Simulation summary

GGA-PBEsol run on CdZn4S5 [R3m] finished: lowest optical phonon at the zone centre (negative if imaginary) = 38.36 cm⁻¹, mean electronic relative permittivity = 6.160, long-wavelength refractive index (mean over directions) = 2.482; vs observed: Cd0.2Zn0.8S (alloy): electronic permittivity = 5.1 (infrared reflection)
GGA-PBEsol run on LaYO3 (lanthanum yttriate) [C2/m, #12] (remark: doubtful: the cell and its end members may not have kept one structure) finished: energy of mixing from Y2O3 and La2O3 in the C2/m structure = 25.10 meV/atom
MS-PBEl run on Mg2 S3 Te1 Zn2 [Cmmm, #65], using the Mg2Cd2S3Te cell parameters finished: density of states within about 0.2 eV of the Fermi level = 0.122 states/eV per atom
HSE run on W-Ru compound WRu3 [Cmmm, #65], using the WMo3 cell parameters (remark: without LO-TO splitting) finished: highest zone-center phonon frequency = 156 cm-1
r²SCAN+D3(BJ) run on Au2AgSn2 [P-3m1], on the lattice of Pd2AgSn2 finished: theoretical band gap = 0.00 eV
HSE run on K1 Sb1 Te2 [P4mm, #99] finished: theoretical smallest direct gap = 0.494 eV
GGA-PBEsol run on Mg1 Se4 Si1 Tl2 [I-42m, #121] finished: volume = 25.6 Å³/atom
GFN1-xTB (tight binding) run on As1 B4 N2 P1 [R3m, #160], uniaxial [11-20] strain of +2.4% finished: volume = 9.4 Å³/atom
optB88-vdW run on B4 Ca2 Co4 N1 O1 [Cmmm, #65] finished: density of states within about 0.4 eV of the Fermi level = 0.540 states/eV per atom
PBEsol+U run on magnesium zinc oxide (MgZnO2) [P4/mmm, #123], 1/1 superlattice finished: theoretical band gap = 1.89 eV; vs observed: MgZnO2 (alloy, P63mc): band gap = 4.5 eV (film)
r²SCAN+D3(BJ) run on SbOF (antimony(III) oxide fluoride) [Pna2_1, #33] (remark: without LO-TO splitting) finished: highest zone-center phonon frequency = 716 cm-1
PET-OMAD-S (machine-learned potential) run on beryllium tin lead phosphide (Be2SnPbP4) [I-4, #82] finished: formation energy = -0.11 eV/atom
DFT-LDA run on rubidium indium oxide (RbInO2) [R-3m, #166], uniaxial [0001] strain of -1.5% finished: energy relative to the unstrained cell = 1.819 meV/atom, uniaxial stress, positive in tension = -2.579 GPa
GAM run on vanadium boride (VB4) [C2/m, #12] finished: density of states within about 0.4 eV of the Fermi level = 0.269 states/eV per atom
r²SCAN run on YLuAl2O6 [R-3], on the lattice of YScAl2O6 (remark: without LO-TO splitting) finished: highest zone-center phonon frequency = 743 cm-1
r²SCAN+rVV10 run on Ge3 S2 Se4 [P-3m1, #164] finished: formation energy = -0.22 eV/atom